Task: estimate the DFT (LDA) result for GaAlAsSb (space group R3m).
Answer: mean atomic volume 25.3 A^3/atom

Task: estimate the PET-OMat-S (machine-learned potential) result for monoclinic CoSb₂ (space group P2₁/c, no. 14) ((001)-plane biaxial strain: +1%).
Answer: strain-induced change in total energy 2.521 meV atom⁻¹ and half-trace of the in-plane stress tensor (compression negative) 1.903 GPa

Task: estimate the SevenNet-0 (machine-learned potential) result for CuNbO₃ (space group R3̄, no. 148).
Answer: Voigt–Reuss–Hill shear modulus 12.44 GPa, Young's modulus (Voigt–Reuss–Hill average) 34.86 GPa, energy per atom referenced to the R3̄c structure 36.92 meV atom⁻¹ and Hill-averaged Poisson ratio 0.401

Q: What does PET-MAD-S 1.6 (machine-learned potential) give for In2GaP2As (space group P-3m1)?
A: The elastic stiffness c44 is 43.28 GPa.

Q: What does DFT-PBE give for CsI₃Pb (space group Pm3̄m, no. 221) (cell parameters taken from CsPbBr₃)?
A: The calculated bandgap is 0.80 eV.

Task: estimate the MACE-MPA-0 (machine-learned potential) result for BaO₆Ru₂Sr (space group Amm2, no. 38) ((001)-plane biaxial strain: +2.4%).
Answer: strain-induced change in total energy 11.86 meV atom⁻¹ and half-trace of the in-plane stress tensor (compression negative) 5.967 GPa

Q: What does DFT-r2SCAN give for O₈TiZr₃ (space group I4/mmm, no. 139) (at a pressure of 2 GPa)?
A: The volume strain εV is -0.759 %.

Task: estimate the PBE+D3(BJ) result for Sn3S5Se (space group P3m1).
Answer: heat of formation -0.50 eV atom⁻¹

Task: estimate the DFT-PBE result for CuSiP2 (space group I-42d).
Answer: length of lattice vector a 5.317 Å, c lattice constant 10.33 Å, ρ 3.494 g/cm3, ⟨dNN⟩ 2.280 Å, minimum first-shell distance around Si 2.280 Å and longest Si–X distance (X = first-shell neighbor) 2.280 Å

Q: What does RPBE give for Fe₃Mn (space group C2/m, no. 12) (uniaxial [001] strain of +4.5%)?
A: The calculated bandgap is 0.00 eV.

Task: estimate the DFT (LDA) result for Ta3WSi2 (space group C2).
Answer: density of states N(E) averaged over approximately EF ± 0.4 eV 0.650 states/eV per atom

Task: estimate the MS2 result for AlIn₃P₄ (space group P4̄3m, no. 215).
Answer: calculated minimum vertical band gap 1.707 eV
In experiments on AlIn3P4 (alloy, P63mc), the band gap is 2.05 eV (nanostructure, 300 K, cathodoluminescence).

Q: What does rVV10 give for MoSTe (space group P3m1) (-2% biaxial strain in the (0001) plane)?
A: The out-of-plane strain normal to (0001) is 1.137 %.

Task: estimate the PBE+D3(BJ) result for ReSe₄W (space group P6̄m2, no. 187).
Answer: ρ 9.661 g/cm3, ⟨dNN⟩ 2.530 Å, length of lattice vector a 3.279 Å, c lattice constant 12.66 Å and ⟨dNN⟩ (W site, 6-fold coordination) 2.538 Å

Task: estimate the DFT-r2SCAN result for 2H-CuAlO2 (space group P63/mmc) (+1.2% biaxial strain in the (0001) plane).
Answer: lowest zone-center optical phonon frequency (negative if imaginary) 76.14 cm⁻¹ and one-third of the trace of the high-frequency dielectric tensor 5.178
In experiments on unstrained CuAlO2 (R-3m), the electronic permittivity is 3.6 (single crystal, along c, refractive index from interference fringes).

Task: estimate the DFT-PBEsol result for AlTaO4 (space group C2/m) (-2.4% biaxial strain in the (001) plane).
Answer: harmonic mean of the directional hole effective masses 2.442 m₀ and half-trace of the in-plane stress tensor (compression negative) -10.50 GPa

Task: estimate the DFT-PBE result for MoAs (space group I41md).
Answer: density of states N(E) averaged over approximately EF ± 0.2 eV 0.702 states/eV per atom and mean carrier speed at the Fermi energy 3.413 10⁵ m/s

Q: What does PET-MAD-S 1.6 (machine-learned potential) give for AsMgNa (space group P4/nmm, no. 129)?
A: The K0 is 37 GPa.

Q: What does DFT-PBE give for Ba₂LaNbO₆ (space group C2/m, no. 12) ((100)-plane biaxial strain: -1%)?
A: The length of lattice vector a is 10.61 Å, the b-axis lattice constant is 6.076 Å, the c lattice constant is 6.143 Å, the ρ is 6.133 g/cm3, the ⟨dNN⟩ is 2.188 Å and the minimum first-shell distance around Ba is 2.714 Å.

Q: What does DFT-PBEsol give for CuTlF4 (space group R-3m)?
A: The length of lattice vector a is 4.013 Å, the c lattice constant is 16.65 Å, the ρ is 7.375 g/cm3 and the ⟨dNN⟩ is 2.099 Å.

Task: estimate the DFT-PBE result for Ni4GeSi3 (space group R3) (remark: doubtful: it includes the strain energy of another functional's geometry).
Answer: heat of formation -0.28 eV atom⁻¹

Q: What does MACE-MPA-0 (machine-learned potential) give for GeN₈Si₂Sn₃ (space group Pm, no. 6) ((001)-plane biaxial strain: -1.2%)?
A: The strain-induced change in total energy is 2.446 meV atom⁻¹ and the half-trace of the in-plane stress tensor (compression negative) is -2.332 GPa.

Task: estimate the DFT (LDA) result for Cu₂LaSb₄Y (space group P4mm, no. 99) (uniaxial [100] strain of -2.4%).
Answer: density of states N(E) averaged over approximately EF ± 0.2 eV 0.279 states/eV per atom, strain-induced change in total energy 3.780 meV atom⁻¹ and applied uniaxial stress (σ > 0 for tension) -2.398 GPa

Q: What does DFT-PBE give for AlNaPt₃ (space group P6/mmm, no. 191) (uniaxial [0001] strain of -2%)?
A: The mean atomic volume is 17.4 A^3/atom.

Task: estimate the Stillinger-Weber (force field) result for Hg4SeTe3 (space group I-42m).
Answer: elastic stiffness c44 18.61 GPa, Hill-averaged Poisson ratio 0.346, vL (polycrystal) 2.822 km/s, transverse elastic wave velocity in the polycrystal 1.371 km/s and θD from elastic constants 144.1 K

Task: estimate the PBE+D4 result for CIn₂O (space group P4/mmm, no. 123) (biaxially strained by +2% in the (001) plane, cell otherwise fixed).
Answer: calculated bandgap 0.00 eV

Task: estimate the MACE-MPA-0 (machine-learned potential) result for CrGeO3 (space group R-3) (remark: doubtful: it relaxed to a cell whose proportions differ from the given one's by over 8%; without LO-TO splitting).
Answer: highest optical phonon frequency at Γ 518 cm⁻¹

Q: What does GW (G0W0 from PBE) give for GeO₆Si₂ (space group C222, no. 21)?
A: The calculated bandgap is 7.85 eV.

Task: estimate the DFT-PBE result for MoN₂Ru (space group Cmc2₁, no. 36) ((001)-plane biaxial strain: -1%).
Answer: mean atomic volume 10.0 A^3/atom

Task: estimate the revTPSS result for BiO₃Ti (space group Pm3̄m, no. 221).
Answer: density of states N(E) averaged over approximately EF ± 0.2 eV 0.455 states/eV per atom

Task: estimate the PET-MAD-S 1.6+D3(BJ) (machine-learned potential) result for alpha-cristobalite O₂Si ((001)-plane biaxial strain: +2.4%).
Answer: strain-induced change in total energy 2.964 meV atom⁻¹ and half-trace of the in-plane stress tensor (compression negative) 1.370 GPa

Task: estimate the r2SCAN+rVV10 result for Mo4S5Se3 (space group Pm) (Pm order with 35% unlike pairs) (remark: doubtful: it includes the strain energy of another functional's geometry).
Answer: ΔE relative to the Pm ordered structure (50% unlike pairs) 5.995 meV atom⁻¹